DFT results

| Formula | Symmetry | Functional | Result | lab value |
|---|---|---|---|---|
| SrB$_{2}$H$_{6}$ | R$\bar{3}$ | HSE06 | calculated smallest valence-to-conduction band separation at the same k-point 5.36 eV | - |
| NaGeAs | P6$_{3}$mc | HSE06 | calculated smallest valence-to-conduction band separation at the same k-point 1.16 eV | - |
| LiAgTe | F-43m | HSE06 | calculated smallest valence-to-conduction band separation at the same k-point 1.64 eV | - |
| Zn$_{5}$Zr$_{2}$Se$_{4}$Cl$_{10}$ | P2 | HSE06+D3 | calculated smallest valence-to-conduction band separation at the same k-point 2.95 eV; calculated density 3.83 g/cm^3; energy relative to the most stable decomposition products 25 meV atom⁻¹ | - |
| AgTaS3 | Cmcm | HSE06 | calculated smallest valence-to-conduction band separation at the same k-point 0.89 eV; calculated density 6.84 g/cm^3; energy relative to the most stable decomposition products 19 meV atom⁻¹ | AgTaS3 (phase not stated): density 6.82 g/cm³ (orthorhombic, layered) |
| ZnGa$_{2}$Se$_{4}$ | C2/m | HSE06+D3 | calculated smallest valence-to-conduction band separation at the same k-point 1.85 eV; calculated density 5.51 g/cm^3; energy relative to the most stable decomposition products 75 meV atom⁻¹ | ZnGa2Se4 (defective stannite, I-42m): band gap 2.44 eV (single crystal, 0 K, temperature-dependent optical absorption); ZnGa2Se4 (tetragonal): density 5.215 g/cm³ (calculated from measured lattice constants) |
| wurtzite CdSe | - | HSE06 | calculated smallest valence-to-conduction band separation at the same k-point 1.58 eV | band gap 1.73 eV (wurtzite, at Γ) |
| Cu$_{2}$BeSiSe$_{4}$ | I$\bar{4}$ | HSE06 | calculated smallest valence-to-conduction band separation at the same k-point 2.37 eV | - |
| HgAsO$_{3}$ | P$\bar{3}$1m | HSE06 | calculated smallest valence-to-conduction band separation at the same k-point 2.92 eV; calculated density 6.86 g/cm^3; energy relative to the most stable decomposition products -35 meV atom⁻¹ | - |
| LiHF$_{2}$ | Pmn2$_{1}$ | HSE06 | calculated smallest valence-to-conduction band separation at the same k-point 10.10 eV; calculated density 1.93 g/cm^3 | LiHF2 (R-3m): density 2.22 g/cm³ |
| Li$_{2}$TaSbO$_{6}$ | R3 | HSE06 | calculated smallest valence-to-conduction band separation at the same k-point 5.32 eV | - |
| MgAl$_{2}$HfN$_{4}$ | R3m | r2SCAN | calculated smallest valence-to-conduction band separation at the same k-point 3.11 eV | - |
| K$_{2}$ZnCH$_{6}$ | Pnma | HSE06 | calculated smallest valence-to-conduction band separation at the same k-point 5.44 eV | - |
| Na3LiTi2O6 | P3112 | HSE06 | calculated smallest valence-to-conduction band separation at the same k-point 5.07 eV; calculated density 3.58 g/cm^3; energy relative to the most stable decomposition products 11 meV atom⁻¹ | - |
| SrCdGe$_{2}$O$_{6}$ | R3 | HSE06 | calculated smallest valence-to-conduction band separation at the same k-point 4.00 eV; calculated density 6.10 g/cm^3; energy relative to the most stable decomposition products 104 meV atom⁻¹ | - |
| CuC4N3 | Pmn21 | HSE06 | calculated smallest valence-to-conduction band separation at the same k-point 3.79 eV | - |